Computed values

compound & space group & system & method & result & observed \\
\hline
SnAu$_2$K$_2$S$_4$ & P$\bar{1}$ & r2SCAN+rVV10 optimized structure & r2SCAN0 & calculated band gap 3.59 eV & band gap = 2.75 eV (triclinic) \\
wolframite-type MgWO4 & P2/c & - & HSE06, corrected for spin-orbit coupling & calculated minimum direct band gap 5.03 eV & band gap = 4.06 eV (wolframite, direct, optical absorption) \\
NASICON-type RbTi$_2$P$_3$O$_{12}$ & - & - & r2SCAN+D3 & E$_{form}$ -2.81 eV per atom & - \\
Ga$_2$EuSe$_4$ & Fddd & - & B3LYP & calculated minimum direct band gap 2.56 eV & - \\
Heusler SnTiPd$_2$ & - & - & vdW-DF3-opt2 & magnetic moment 0.00 μB per atom & - \\
D019 YAl3 & P63/mmc & - & MACE-MPA-0 (a learned potential that was trained on PBE), at its own relaxed structure and not DFT's & E$_{form}$ -0.44 eV per atom & formation enthalpy = -186 kJ/mol (give or take 0.019, at 298 K, by high-temperature Calvet calorimetry) \\
ErSi & Cmcm & - & AM05 & unit-cell edge length a 4.175 Å; b-axis lattice constant 10.325 Å; cell parameter along the c axis 3.763 Å & a = 4.19, b = 10.35, c = 3.78 Å (diffraction, on the paper's own axes) \\
SrB$_4$O$_7$ & Pmn2$_1$ & - & optB88-vdW & E$_{form}$ -2.84 eV per atom & formation enthalpy = -3332.6 kJ/mol (orthorhombic, 298 K) \\